monoclinic La2C2Se in C2/c was studied in hybrid DFT (HSE06), where its volume equals 21.7 Å³ per atom.

cubic NbMnCo2 in Fm-3m was studied in DFT (r2SCAN), where its volume equals 13.3 Å³ per atom.

In experiments on HoTe (Fm-3m), the volume is 27.67 Å³/atom (diffraction). rock-salt HoTe in Fm-3m (spin polarization neglected) was studied in r2SCAN+rVV10, where its volume equals 28.1 Å³ per atom.

Within DFT (r2SCAN), tetragonal Cu16ZnFe7Sn8Se32 in I-42m is found to have a volume of 23.0 Å³ per atom.

Y5Tl3 in P63/mcm was studied in DFT (r2SCAN), where its volume equals 29.3 Å³ per atom.

Within DFT (r2SCAN), monoclinic Sc8ZrN6 in C2/m is found to have a volume of 14.1 Å³ per atom.

In experiments on CaCuIn2 (Cmcm), the volume is 22.09 Å³/atom (diffraction). orthorhombic CaCuIn2 in Cmcm was studied in DFT (r2SCAN), where its volume equals 22.1 Å³ per atom.

When BaPbO3 (C2/m) is measured, the volume is 15.47 Å³/atom (diffraction). orthorhombic BaPbO3 in Pnma was studied in r2SCAN+rVV10, where its volume equals 17.2 Å³ per atom.

Within DFT (r2SCAN), tetragonal Fe4CoAlB2 in I4/mcm is found to have a volume of 10.1 Å³ per atom.

Within r2SCANh, monoclinic Pb16HfTi7O32 in Cm is found to have a volume of 18.0 Å³ per atom.

Ir3Ge4 in C2/m was studied in DFT (r2SCAN), where its volume equals 17.6 Å³ per atom.

Within DFT (r2SCAN), monoclinic Li12Pa3NbSe16 in C2 is found to have a volume of 21.6 Å³ per atom.